DFT results

* B11 TiAu [P4/nmm]: PBE+D3 cell volume per atom 16 A^3/atom; vs experiment: TiAu (Pm-3m): volume 17.23 Å³/atom (diffraction)
* body-centered tetragonal In: SCAN cell volume per atom 26 A^3/atom; vs experiment: volume 26.02 Å³/atom (diffraction)
* Bi₂Ge₃O₉ [P6₃/m]: revPBE+D3 B_0 48 GPa
* BiSbTeSe₂ [R3m]: PBEsol ΔE_f -0.3 eV per atom
* FeSiO₃ [Pbca]: r2SCAN+D3 (remark: D3 may have made this false) lattice constant a 5.223 Å, b-axis lattice constant 18.487 Å, c-axis length 8.997 Å; vs experiment: a = 5.237, b = 18.418, c = 9.078 Å (297 K, diffraction, on the paper's own axes)
* Hf2SnC MAX phase [P63/mmc]: r2SCAN+D3 lattice constant a 3.314 Å, c-axis length 14.386 Å; vs experiment: a = 3.3, c = 14.4 Å
* blue gold (AuIn₂): r2SCAN+D4 ΔE_f -0.3 eV per atom; vs experiment: formation enthalpy -18 kcal/mol (298.15 K)
* Tl₂Cu₂SnS₄ [Ibam]: PBEsol ΔE_f -0.3 eV per atom
* SbSBr [Pnma]: BEEF-vdW lattice constant a 8.798 Å, b-axis lattice constant 4.038 Å, c-axis length 10.347 Å; vs experiment: a = 8.26, b = 3.97, c = 9.79 Å (diffraction, on the paper's own axes)
* vysotskite (PdS): SCAN calculated smallest valence-to-conduction band separation at the same k-point 0.32 eV; vs experiment: band gap 1.6 eV (approximate, n-type)
* MoBr3 [Pmmn]: PBE+U ΔE_f -0.8 eV per atom; vs experiment: MoBr3 (phase not stated): formation enthalpy -284 kJ/mol, or -0.736 eV/atom (298 K)
* orthorhombic LaScO₃ [Pnma]: PBEsol ΔE_f -3.6 eV per atom